r²SCAN-L run on Sn2Ru (I4/mcm) finished: volume per atom = 19.9 Å3/atom [measured: volume = 19.37 Å³/atom (diffraction)]
optPBE-vdW run on Mo2La2C3 (C2/m) finished: volume per atom = 16.7 Å3/atom
GGA-PBEsol run on In4Rh2YLa (C2/m) finished: volume per atom = 21.7 Å3/atom
MACE-MPA-0 (machine-learned potential) run on Cu3Co2Rh2Ir (Fmmm) finished: volume per atom = 12.8 Å3/atom
PET-OMAD-S (machine-learned potential) run on LiF2H (R-3m), +3% biaxial strain in the (11-20) plane finished: volume per atom = 8.8 Å3/atom
rVV10 run on C28H30O2S2 (P-1), at p = 3 GPa (remark: doubtful: the cell isn't fully relaxed) finished: volume per atom = 8.0 Å3/atom [measured: C28H30O2S2 (P-1) at ambient pressure: volume = 9.95 Å³/atom (293 K, diffraction)]
GGA-PBEsol run on BiAgRb2Br6 (Fm-3m), -2% uniaxial deformation along [111] finished: volume per atom = 34.5 Å3/atom
r²SCAN run on Sn5SiC4 (Cm) finished: volume per atom = 17.3 Å3/atom
r²SCAN run on PdV4 (Fmmm), at p = 8 GPa finished: volume per atom = 13.1 Å3/atom
GGA-PBEsol run on In5N3PAs (R3m) finished: volume per atom = 19.5 Å3/atom
r²SCAN+rVV10 run on GaSbSe (Cm) finished: volume per atom = 29.4 Å3/atom
MACE-MPA-0 (machine-learned potential) run on Al2GeS (I-42d), at p = 4 GPa finished: volume per atom = 21.2 Å3/atom
GGA-PBEsol run on Sc4SSe5 (C2/m), +0.8% uniaxial deformation along [100] finished: volume per atom = 22.7 Å3/atom
SevenNet-l3i5 (machine-learned potential) run on SrLa2SnO6 (R3), R3 order with 62% unlike pairs (remark: doubtful: a label or description may not fit the structure that was computed) finished: volume per atom = 16.2 Å3/atom
GGA-PBEsol run on VTiO4 (Pmmm) finished: volume per atom = 10.0 Å3/atom
HSE run on CuAuK2Se2 (C2/m), under biaxial strain of +0.75% in the (010) plane finished: volume per atom = 32.8 Å3/atom
GGA-PBEsol run on TaFePb2O6 (P4/mmm) (remark: not the ground state) finished: volume per atom = 12.5 Å3/atom
GGA-PBEsol run on GaAu2CoSc4 (R-3m) finished: volume per atom = 17.8 Å3/atom
PET-OMAD-S (machine-learned potential) run on Al2Ga2N3Sb (Cm) finished: volume per atom = 16.2 Å3/atom
HSE run on Ni2PdPtFe6 (P4mm) finished: volume per atom = 12.9 Å3/atom
PET-OMAD-S (machine-learned potential) run on CdZnTe2 (P-4m2), +3% uniaxial strain along [110] finished: volume per atom = 31.2 Å3/atom
PET-OMAD-S (machine-learned potential) run on Ir2Nb3 (P4/mmm) finished: volume per atom = 16.1 Å3/atom
r²SCAN+D3(BJ) run on ReHf2S3Se3 (Cm), under biaxial strain of +1% in the (001) plane finished: volume per atom = 22.1 Å3/atom
MACE-MPA-0 (machine-learned potential) run on Fe9O10 (P-1) (remark: not the ground state) finished: volume per atom = 11.3 Å3/atom